Compound	Space group	Case	Theory	Result	experimental value
Ca<sub>3</sub>La<sub>7</sub>Ce<sub>3</sub>N<sub>13</sub>	No. 146	temperature: 600, bands: hse06, carriers: electrons, doping: 19	AMSET without the carriers' screening of phonons (r2SCAN's bands fitted to HSE06's, with spin-orbit coupling)	Seebeck coefficient calculated with AMSET at 600 K and an electron concentration of 10¹⁹ cm⁻³ -415 uV/K; AMSET power factor at 600 K and optimal electron doping 17.7 μW/(cm K²); n-type PF_max at 600 K (AMSET, best axis) 18.3 μW/(cm K²); thermoelectric power factor (PF) anisotropy ratio, best/worst axis, with electron doping optimised for the best axis (AMSET, T = 600 K) 1.1; peak n-type ZT at 600 K with an assumed lattice thermal conductivity 0.68	-
3C-silicon carbide	No. 216	-	full matrix elements in PBEsol, on HSE06's bands	electron mobility μ<sub>e</sub> (full matrix elements) 2400 cm² V⁻¹ s⁻¹	-
TlBi	No. 187	-	r2SCAN+rVV10	wavenumber of the lowest optical phonon at the Γ point -54 cm^-1; maximum phonon frequency ω<sub>max</sub> at the Gamma point (no NAC) 82 cm^-1	-
W<sub>8</sub>Mo<sub>3</sub>Te<sub>6</sub>S<sub>16</sub>	No. 150	-	HSE06+D3	ΔH<sub>f</sub> -0.72 eV atom⁻¹	-
LiAlSi	No. 216	-	DFT (r2SCAN)	V/N 17.4 A^3/atom	volume 17.38 Å³/atom (diffraction)
bismuth iodate sulfate	No. 14	-	r2SCAN+rVV10	ΔH<sub>f</sub> -1.12 eV atom⁻¹	-
strontium orthosilicate	No. 62	-	r2SCAN, quasi-harmonic to first order	mean linear thermal expansion coefficient at room temperature from r2SCAN 7.3 ppm/K; linear thermal expansivity α averaged from 300 K to 1000 K using the r2SCAN meta-GGA 8.5 ppm/K; thermodynamic Gruneisen parameter γ<sub>th</sub> at room temperature from the r2SCAN meta-GGA 0.90; (∂P/∂T)_V at room temperature (r2SCAN) 1.72 MPa/K; linear thermal expansion coefficient along the a axis at room temperature (r2SCAN) 5.6 ppm/K; coefficient of thermal expansion α<sub>b</sub> in the b direction at room temperature calculated with r2SCAN 3.0 ppm/K	-
Y<sub>2</sub>Hf<sub>3</sub>N<sub>6</sub>	No. 12	-	DFT (r2SCAN)	V/N 13.8 A^3/atom	-
PdCu<sub>3</sub>	No. 139	(1 1 4)-oriented surface	DFT (r2SCAN)	specific surface energy 1.53 J/m2	-
Hf<sub>2</sub>Zr<sub>2</sub>Os<sub>2</sub>PdPtSb<sub>4</sub>	No. 5	(1 0 -1)-oriented surface	DFT (r2SCAN)	work function 3.65 eV	-
TaSi<sub>2</sub>P<sub>4</sub>	No. 160	-	r2SCAN+rVV10	calculated band gap E<sub>g</sub> 0.00 eV	-
Sn3Ge	P-4m2	-	DFT (r2SCAN)	net magnetization 0.00 μB per atom	-
RaPo	No. 225	-	r2SCAN+rVV10	ΔH<sub>f</sub> -1.75 eV atom⁻¹	-
Sb<sub>2</sub>Se<sub>2</sub>S	No. 186	-	r2SCAN+rVV10	incompressibility 36 GPa	-
cubic Laves phase LaOs<sub>2</sub>	-	-	DFT (r2SCAN)	volumetric mass density 14.98 g/cm³; crystal binding energy relative to isolated atoms 6.70 eV atom⁻¹; electronic DOS g(E<sub>F</sub>) 1.07 per eV per atom	-
Hf<sub>2</sub>IrAl<sub>3</sub>	No. 194	(20-21)-oriented surface	DFT (r2SCAN)	specific surface energy 1.88 J/m2	-